Calculated properties

In the lab, bulk O2 V1 (P-1) shows a band gap of 0.6 eV (infrared micro-reflectance and micro-ellipsometry). With PBEsol+DMFT, we obtain for a (010) slab of O2 V1 [P-1] (10.0 Å film) a theoretical band gap E_g of 0.8 eV.
Calculations on a neutral Ge-on-Sn antisite in SnGe5 [Pmm2] (24-atom cell) with HSE06 yield a D(E) averaged from about 0.4 eV below to about 0.4 eV above E_F of 0.024 states/eV per atom.
With HSE06, we obtain for a neutral silicon-site vacancy (VSi) (site 3 of 6) in C7 Ge1 Si8 [Pmm2] (64-atom cell) a D(E) averaged from about 0.4 eV below to about 0.4 eV above E_F of 0.122 states/eV per atom.
Calculations on hydrogen at the oxygen position (HO) in Ni1 O1 [Fm-3m] (1 in 16) with PBEsol (remark: not the ground state; doubtful: the moment doesn't fit the electron count, so bands are partly filled on this k-mesh) yield a D(E) averaged from about 0.4 eV below to about 0.4 eV above E_F of 0.720 states/eV per atom, a spin polarization near the Fermi level of 5.90 %, a net μ_spin per cell of 4.316 μ_B and a highest spin moment of any atom of 1.346 μ_B.